Al5GaSb6 (Pmm2), neutral Ga-on-Sb antisite defect (Ga_Sb) (site 1 of 4), supercell of 48 atoms; DFT-PBEsol (remark: doubtful); total magnetization of the cell 0.248 Bohr magnetons; largest atomic spin magnetic moment 0.036 Bohr magnetons
Ni4LaSi (Cmmm), Zr substitutional on La (Zr_La), 1/6 substitution; DFT-PBEsol; density of states within about 0.4 eV of the Fermi energy 0.635 states/eV per atom
In5AsSb4 (Cm), (010) surface, 6.8 Å film; DFT-HSE06; electron affinity χ 4.21 eV
LaAl2Ge2 (P-3m1); SCAN; density of states within about 0.4 eV of the Fermi energy 0.352 states/eV per atom
Ni2Cu2ScLa (P-3m1); BEEF-vdW; V/N 18.0 Å3/atom
HgPF6Br, In substitutional on Hg (In_Hg) in a sheet, 25% In substitution; DFT-PBEsol (remark: doubtful); vacuum work function 7.52 eV
Al2GaPdRh2Hf3 (Amm2), (010)-oriented surface, d_slab = 12.4 Å; DFT-HSE06; calculated band gap 0.00 eV
TiCu2Ge (P4/mmm), neutral Cu vacancy, 32-atom cell, from the pure elements; SevenNet-l3i5 (machine-learned potential); energy of formation 0.51 eV
BiCa4Te2I (I4/mmm), (100)-oriented surface, d_slab = 15.8 Å; DFT-r2SCAN; electron affinity χ 2.67 eV
TiTa4C5 (R-3m); MVS; density of states within about 0.4 eV of the Fermi energy 0.286 states/eV per atom
RhIrGe4 (I41/amd), (100)-oriented surface, d_slab = 8.3 Å; r2SCAN-L (remark: doubtful: it includes the strain energy of another functional's geometry); surface energy 0.96 J/m^2
Pd2Eu5 (C2/c), (001)-oriented surface, d_slab = 7.6 Å; DFT-r2SCAN; density of states within about 0.2 eV of the Fermi energy 1.231 states/eV per atom; spin polarization P close to the Fermi level 45.29 %; largest atomic spin magnetic moment 6.664 Bohr magnetons
scheelite-type yttrium orthovanadate, P substitutional on O (P_O), 1/16 substitution; DFT (LDA); total magnetization of the cell 1 Bohr magnetons; largest atomic spin magnetic moment 0.655 Bohr magnetons
MoV2O6 (P42/mnm), (001)-oriented surface, d_slab = 12.3 Å; HSEsol; vacuum work function 4.15 eV
ZrSe2I2, Te substitutional on Se (Te_Se) (site 1 of 2) in a sheet, 1/12 substitution; HSEsol (remark: doubtful); ionization potential (IP) 6.38 eV
kesterite-type CZTSe, Cd substitutional on Cu (Cd_Cu) (site 1 of 2), 25% Cd substitution; DFT-HSE06; calculated max. energy gap near EF 0.443 eV; calculated E_gap (HOMO-LUMO) 0.000 eV [measured: undoped Cu2ZnSnSe4 (tetragonal (kesterite or stannite), I-4): band gap 0.95 eV (300 K, spectroscopic ellipsometry)]